Simulation summary

crystal	space group	case	functional	result	experimental value
orthorhombic ZrTiO4	Cmmm	-1.6% biaxial strain parallel to (100)	LAK	theoretical band gap 2.71 eV	unstrained ZrTiO4 (alloy, Pbcn): band gap 3.65 eV (diffuse reflectance at room temperature)
monoclinic Fe5CoNi2B8	Pm	-	MACE-MPA-0 (machine-learned potential)	shear modulus (Hill average) 128.7 GPa; Young's modulus (Hill average) 329.1 GPa; Poisson's ratio (Hill average) 0.279; longitudinal speed of sound in a polycrystal 7.634 km/s; transverse speed of sound in a polycrystal 4.229 km/s; elastic Debye temperature 706.7 K	-